Simulation summary

Calculations on tetragonal ordered Mg3Al0.5In0.5 in P4/mmm with DFT (LDA) yield a density of states within about 0.2 eV of the Fermi level of 0.426 states/eV per atom. With DFT (r2SCAN), we obtain for trigonal NaCaYF6 in P3 a formation energy of -4.10 eV per atom. With PBEsol+DMFT, we obtain for orthorhombic TaNbAsP in Pmm2 (biaxial ε∥ = -3%, (001) plane) a calculated band gap of 0.00 eV. Calculations on PbBe2ZnSe4 in Pm with PET-MAD-S 1.6 (machine-learned potential) yield a lowest optical phonon at the zone centre (negative if imaginary) of 36.86 cm⁻¹. With DFT (r2SCAN), we obtain for cubic Ca6TiS8 in Fm-3m (remark: doubtful) an electron effective mass of 1.63 electron masses. Calculations on trigonal MgCdZn2Te4 in P3m1 with DFT (r2SCAN) yield a density of 5.123 g/cm³, a mean distance to the nearest neighbour of 2.696 Å, a lattice constant a of 4.447 Å, a lattice constant c of 14.72 Å and a mean distance from the Te site to its 4 nearest neighbours of 2.737 Å. Calculations on tetragonal MgZrN2 in I4_1/amd (biaxial ε∥ = -3%, (001) plane) with MS-PBEl yield an energy relative to the unstrained cell of 30.80 meV/atom and a mean in-plane stress, positive in tension of -14.57 GPa. With HSE06+D3(BJ), we obtain for monoclinic CuBrCl in P2_1/m (remark: doubtful) a lowest optical phonon at the zone centre (negative if imaginary) of 47.74 cm⁻¹. With DFT (r2SCAN), we obtain for rhombohedral Sc2In2N in R-3m a calculated band gap of 0.00 eV. With vdW-DF2, we obtain for tetragonal TiTaWAg in P4mm (in the unit cell of TiTaWRu) a resistivity times mean free path, ρλ (in the basal plane) of 9.405 10⁻¹⁶ Ω m² and a resistivity times mean free path, ρλ (along c) of 7.916 10⁻¹⁶ Ω m². With DFT (r2SCAN), we obtain for tetragonal Ni2AuCd in P4/mmm (uniaxial strain ε = -0.5% along [100]) a lowest optical phonon at the zone centre (negative if imaginary) of 88.78 cm⁻¹. Measurements on PtGe (Pnma) find a formation enthalpy of -90.79 kJ/mol (direct synthesis calorimetry). Calculations on PtGe in P4/nmm with TM yield a formation energy of -0.44 eV per atom. With hybrid DFT (HSE06), we obtain for In3Al3Sb2As4 in P3m1 (at 3 GPa) a lattice constant a of 4.220 Å, a lattice constant c of 20.64 Å, a density of 5.053 g/cm³, a mean distance to the nearest neighbour of 2.533 Å, a shortest distance from Al to its first shell of neighbours of 2.418 Å and a longest distance from Al to its first shell of neighbours of 2.623 Å. In experiments on GaP0.6As0.4 (alloy, F-43m), the band gap is 2.1 eV (300 K). Calculations on rhombohedral ordered GaP0.6As0.4 in R3m with DFT (r2SCAN) yield a calculated band gap of 1.58 eV. In experiments on AlN (P63mc), the refractive index is 2.15 (infrared). Calculations on cubic aluminium nitride in F-43m with HSE06+BSE yield a refractive index at 589 nm with excitons of 2.264. With r2SCAN-L, we obtain for Sc7Ti in P-6m2 (remark: doubtful: it includes the strain energy of another functional's geometry) a formation energy of 0.04 eV per atom. With PET-OMAD-S (machine-learned potential), we obtain for AgS2 in Pa-3 a shear modulus (Hill average) of 14.28 GPa, a Young's modulus (Hill average) of 40.01 GPa, an elastic constant C11 of 82.90 GPa, an elastic constant C12 of 60.07 GPa, an elastic constant C44 of 16.58 GPa and a Poisson's ratio (Hill average) of 0.402. With EAM (force field), we obtain for orthorhombic ordered W0.5Mo1.5Ta in Cmm2 (remark: without LO-TO splitting) a highest zone-center phonon of 271 cm⁻¹. With hybrid DFT (HSE06), we obtain for tetragonal ordered MgSe0.4Te0.6 in I-4m2 (uniaxial strain ε = +0.8% along [001]) a calculated smallest direct gap of 3.016 eV. Calculations on tetragonal AuAgBi4 in P4/mmm with DFT (r2SCAN) yield a lowest optical phonon at the zone centre (negative if imaginary) of 43.35 cm⁻¹. Calculations on rhombohedral ordered In0.2Al0.8N in R-3m with DFT-PBEsol yield an electron effective mass of 0.48 electron masses. With DFT-PBEsol, we obtain for VBiO5 in C2/c a lowest optical phonon at the zone centre (negative if imaginary) of 30.68 cm⁻¹. Calculations on Hf2PdSi2 in Immm with BEEF-vdW yield a density of states within about 0.4 eV of the Fermi level of 0.553 states/eV per atom. With PET-OMAD-S (machine-learned potential), we obtain for tetragonal In4PN2Sb in P-4m2 a formation energy of 0.13 eV per atom.